Simulation summary

According to HSE06, rhombohedral barium magnesium silicide (Ba2Mg3Si) (space group R-3m) (remark: without LO-TO splitting) has a highest phonon wavenumber at q = 0 (without LO–TO splitting) of 276 1/cm.

According to HSE06, tetragonal Co-Cu-Al compound Co2CuAl (space group I4/mmm) (remark: doubtful: the cell isn't fully relaxed; without LO-TO splitting) has a highest phonon wavenumber at q = 0 (without LO–TO splitting) of 567 1/cm.

At the PBEsol level, cubic Hf-Fe-Ir-Zn compound HfFeIrZn (space group F-43m) (on the lattice of TiFeIrZn) (remark: without LO-TO splitting) shows a highest phonon wavenumber at q = 0 (without LO–TO splitting) of 242 1/cm.

According to SevenNet-0 (machine-learned potential), Ba2InO4 (space group I4/mmm) (remark: without LO-TO splitting) has a highest phonon wavenumber at q = 0 (without LO–TO splitting) of 487 1/cm.

According to PET-OMAD-S (machine-learned potential), TaTi3Mo4 (space group Pmm2) (remark: without LO-TO splitting) has a highest phonon wavenumber at q = 0 (without LO–TO splitting) of 329 1/cm.

In the lab, Mg2FeH6 (Fm-3m) at ambient pressure shows a highest zone-centre phonon of 1873 cm⁻¹ (Raman and inelastic neutron scattering). According to PBEsol, cubic magnesium iron hydride (Mg2FeH6) (space group Fm-3m) (at 5 GPa) (remark: without LO-TO splitting) has a highest phonon wavenumber at q = 0 (without LO–TO splitting) of 1962 1/cm.

According to HSE06, tetragonal potassium barium bismuth antimonide (K2Ba2BiSb) (space group P-4m2) (remark: without LO-TO splitting) has a highest phonon wavenumber at q = 0 (without LO–TO splitting) of 128 1/cm.

According to PBEsol, BeCu2SiS4 (space group I-42m) (+3% biaxial strain in the (100) plane, other dimensions held) (remark: without LO-TO splitting) has a highest phonon wavenumber at q = 0 (without LO–TO splitting) of 535 1/cm.